First-principles data

Calculations on TiK2TeO6 (Fm-3m) with DFT-HSE06 yield a cell volume per atom of 12 Å^3/atom.

With PET-OMat-S (machine-learned potential), we obtain for AlSbO3 (R3m) a cell volume per atom of 12 Å^3/atom.

Calculations on ZnHgMg2S4 (P3m1) with GLLB-SC yield a conduction-band effective mass of 0.24 mₑ.

Calculations on CrTi2 (Cmcm) (under uniaxial strain of -2.4% in the [010] direction) with DFT (LDA) yield a computed VBM–CBM gap of 0.0 eV.

With DFT-PBEsol, we obtain for NiCu5 (P4/mmm) a cell volume per atom of 11 Å^3/atom.

Calculations on Au3RbS2 (P-3m1) with SevenNet-0 (machine-learned potential) yield a formation energy from the elements of -0.5 eV/atom.

Calculations on ZrHfZn (I4mm) with DFT-PBEsol yield a formation energy from the elements of -0.2 eV/atom.

Calculations on Ag2LiSbS4 (I-4) (+1% [110] uniaxial strain, lateral dimensions fixed) with DFT-r2SCAN yield a strain energy of 0.505 meV atom⁻¹ and a uniaxial stress (+ tensile, − compressive) of 0.691 GPa.

With DFT-PBEsol, we obtain for CdMgS2 (R3m) (under uniaxial strain of -0.5% in the [0001] direction) a lowest zone-center optical phonon frequency (negative if imaginary) of 57.90 cm⁻¹, a direction-averaged lattice contribution to the thermal conductivity at 300 K of 11.87 W/mK, a lattice contribution to the thermal conductivity normal to the c axis at 300 K of 13.37 W/mK, a lattice thermal conductivity κ_L along c at 300 K of 8.869 W/mK and a κ_l,avg (300 K, no isotope scattering) of 12.29 W/mK.

Calculations on MoFr2OI5 (I4mm) (under uniaxial strain of -4.5% in the [110] direction) with DFT-PBEsol (remark: not the ground state) yield a magnetic moment per atom of 0.1 μB/atom.

With r2SCAN-L, we obtain for Rh2CuAl3 (Cmmm) a cell volume per atom of 13 Å^3/atom.

With HSE06+D3, we obtain for Sn3S2Se4 (P-3m1) a cell volume per atom of 25 Å^3/atom.

Calculations on Co2MnVTa2 (C2/m) with MACE-MPA-0 (machine-learned potential) yield a formation energy from the elements of -0.3 eV/atom.

With MS-B86bl, we obtain for Ti2TaAl5 (Pmmm) a formation energy from the elements of -0.4 eV/atom.

With PET-OMAD-S (machine-learned potential), we obtain for Ga2CdZnZr8 (P422) a Voigt–Reuss–Hill shear modulus of 36.52 GPa, an E_Hill of 97.36 GPa, a highest Γ-point phonon frequency of the simulation cell of 234.0 cm⁻¹, a mixing enthalpy with respect to I422 Zr4ZnGa and I422 Zr4CdGa of -4.764 meV atom⁻¹, a Voigt-Reuss-Hill Poisson ratio ν_VRH of 0.333 and a polycrystalline longitudinal sound velocity of 4.502 km s⁻¹.

Calculations on Zn2Pb2MgSe5 (I-4m2) with DFT-r2SCAN (remark: without LO-TO splitting) yield a highest Γ-point phonon frequency of 309 cm⁻¹.

Calculations on GaAgNi2 (I4/mmm) with DFT-HSE06 yield a lowest zone-center optical phonon frequency (negative if imaginary) of 137.8 cm⁻¹.

Calculations on ZrTi3N4O2 (Cm) with DFT-PBEsol yield a bulk elastic modulus of 183 GPa.

With DFT-HSE06, we obtain for In2AuBaGe (I4mm) (remark: without LO-TO splitting) a highest Γ-point phonon frequency of 180 cm⁻¹.

With OFR2, we obtain for SnNiIn (F-43m) a cell volume per atom of 19 Å^3/atom.

Calculations on NiRh2MgC (P4/mmm) (-2.4% biaxial strain parallel to (110)) with MACE-MPA-0 (machine-learned potential) yield a strain energy of 12.50 meV atom⁻¹ and a half-trace of the in-plane stress tensor (compression negative) of -6.785 GPa.

Calculations on CuNiLa2 (Amm2) with DFT-PBEsol (remark: without LO-TO splitting) yield a highest Γ-point phonon frequency of 152 cm⁻¹.

Calculations on Mo3TiS6Te2 (P3m1) with DFT-r2SCAN (remark: doubtful: it includes the strain energy of another functional's geometry) yield a formation energy from the elements of -0.9 eV/atom.

Calculations on Zn2Cd2CaTe5 (R3m) (under uniaxial strain of +1.5% in the [0001] direction) with DFT-PBEsol (remark: without LO-TO splitting) yield a highest Γ-point phonon frequency of 227 cm⁻¹.

Calculations on TiTaAl2 (P2/m) with DFT-PBEsol yield a lowest zone-center optical phonon frequency (negative if imaginary) of 90.41 cm⁻¹.

Calculations on Tl2HSI (P4mm) with DFT-PBEsol yield a directionally averaged hole effective mass (harmonic mean) of 0.323 mₑ.

Calculations on Al4PSb3 (I-42m) (constrained to the Al4AsSb3 lattice) with DFT (LDA) (remark: without LO-TO splitting) yield a highest Γ-point phonon frequency of 378 cm⁻¹.

With DFT-r2SCAN, we obtain for Ni3Ru3MoNb2W3 (P-1) (remark: doubtful: the average over energy may be far from the value at the Fermi level itself, and can even change the other way) an electronic DOS in a window of about ±0.4 eV centered on the Fermi energy of 0.650 states/eV per atom.

With DFT-r2SCAN, we obtain for ZnLiKTe2 (I-4m2) a cell volume per atom of 29 Å^3/atom.

Calculations on AuK3CsCl3 (Pm-3m) (+1.5% biaxial strain parallel to (111)) with DFT-r2SCAN (remark: without LO-TO splitting) yield a highest Γ-point phonon frequency of 158 cm⁻¹.

With DFT-PBEsol, we obtain for K2GeH6 (P-3m1) a formation energy from the elements of -0.1 eV/atom.

Calculations on GeS2 (I-42d) (under uniaxial strain of -2.4% in the [110] direction) with MACE-MPA-0 (machine-learned potential) yield a cell volume per atom of 25 Å^3/atom. Experimentally, unstrained GeS2 (I-42d) has a volume of 22.88 Å³/atom (diffraction).